Computed values

Mg2CdZnO4 (P3m1); DFT (LDA) (remark: without LO-TO splitting); highest-frequency Γ mode without LO–TO splitting 643 1/cm
NbMoN2 (Imm2), +3% biaxial strain in the (001) plane; DFT-r2SCAN; density of electronic states g(E) within roughly 0.2 eV on either side of the Fermi level 0.369 states/eV per atom; E(ε) − E(0) 41.85 meV/atom; mean biaxial stress (tension positive) 20.42 GPa
CoFePt3Ni3 (P-4m2); DFT-PBEsol (remark: doubtful: it includes the strain energy of another functional's geometry); ΔE_f -0.09 eV atom⁻¹
GeSe2 (Ibam); HSE06@PBE; theoretical bandgap 1.73 eV [expt.: GeSe2 (P21/c): band gap 2.74 eV (at an unstated temperature)]
WSSe, sheet, +3.2% biaxial strain in its plane; PW91; theoretical E_g^dir 1.345 eV
GeSi4C5 (R3m), on the lattice of SnSi4C5; DFT-PBEsol; average electron effective mass 0.31 mₑ
ZrSi4C5 (I-4); HSE06@PBE; theoretical E_g^dir 2.744 eV
Pb2Ni2OF6 (Fd-3m); DFT-r2SCAN; magnetic moment per atom 0.00 μB/atom